DFT results

- KSr₂TaO₅ (#140): r2SCAN bulk modulus 53 GPa
- SrLuCuSe₃ (#63): an optimally tuned hybrid (PBE-based, with a spin-orbit correction) calculated energy difference ΔE_g between the smallest direct and fundamental band gaps using the optimally tuned (OT) hybrid 0.29 eV
- Na₅CoO₂Se (#123): HSE06 Δn at 193 nm (HSE06 bands) 0.346, n(193 nm, HSE06) 2.04
- BaC4O4 (I4/mcm): r2SCAN cell volume per atom 14 A^3/atom; vs experimental value: volume = 13.94 Å³/atom (diffraction)
- TaNiGe (#62): r2SCAN modulus of elasticity in shear 84 GPa, Young's modulus (Y) 223 GPa
- ordered ZnTe₀.₂₅Se₀.₇₅ (#160): HSEsol (remark: without LO-TO splitting) highest phonon wavenumber at q = 0 (without LO–TO splitting) 242 cm-1
- Hf₃SiC₂ (#194): rev-vdW-DF2 formation enthalpy -0.9 eV/atom
- Bi₂TiO₅ (#36): r2SCANh net magnetic moment μ 0.0 μB/atom
- Sm₂MnTiO₆ (#14): r2SCAN+U, from the elastic constants polycrystalline longitudinal sound velocity 6.36 km s⁻¹, polycrystalline transverse sound velocity 3.36 km s⁻¹, Debye temperature (T_D) derived from the elastic tensor 485 K
- InGeSe (#166): Boltzmann equation in r2SCAN+rVV10 proportion of κ_L due to wave-like phonon tunnelling at 300 K (Boltzmann equation, r2SCAN) 0.37 %, ratio of largest to smallest principal lattice thermal conductivity at 300 K from the phonon Boltzmann equation at the r²SCAN level 8.52, κ_lat along the lowest-conductivity axis (T = 300 K, BTE, r²SCAN) 1.90 W m-1 K-1, average relative linewidth ⟨Γ/ω⟩ at 300 K from the r2SCAN phonon Boltzmann equation 0.59 %, lattice thermal conductivity (κ_xx + κ_yy + κ_zz)/3 at 300 K (r2SCAN, BTE) 11.41 W m-1 K-1
- Zn₂Fe₃CrO₈ (#166): r2SCAN+U (remark: without LO-TO splitting) highest phonon wavenumber at q = 0 (without LO–TO splitting) 670 cm-1
- NaFeO2 (I-42d): r2SCAN+U calculated E_g^dir 3.62 eV
- LaGaTe₂ (#166): HSEsol net magnetic moment μ 0.0 μB/atom
- Rb₄V₂O₇ (#12): r2SCAN+U formation enthalpy -2.4 eV/atom
- Mg₂HgTe₃ (#9): HSE06 with spin-orbit coupling bandgap calculated using HSE06 with SOC 1.74 eV
- (210)-oriented BiMg₂O₄ surface (#227): r2SCAN E_surf 1.1 J/m2
- (103)-oriented ThFe₂Ge₂ surface (#139): r2SCAN E_surf 1.1 J/m2
- NbW₇ (#123): r2SCAN formation enthalpy 0.0 eV/atom
- wolframite-type ScTaO4 (P2/c): DD-RSH-CAM with spin-orbit coupling calculated DD-RSH-CAM minimum direct gap minus fundamental gap 0.00 eV
- Cd₃SbCl₃ (#6), carriers: both: HSE06 with spin-orbit coupling where it matters, averaged at 300 K direction-averaged hole mass from HSE06 0.36 m_0
- Nb3Mo3AlSn (R3): r2SCAN calculated electronic band gap 0.0 eV
- Sc₆Mg₃O (#166): r2SCAN cell volume per atom 21 A^3/atom
- SrAuAs (#194): r2SCAN cell volume per atom 25 A^3/atom
- WO3 (P4/nmm), (101) surface: r2SCAN E_surf 0.5 J/m2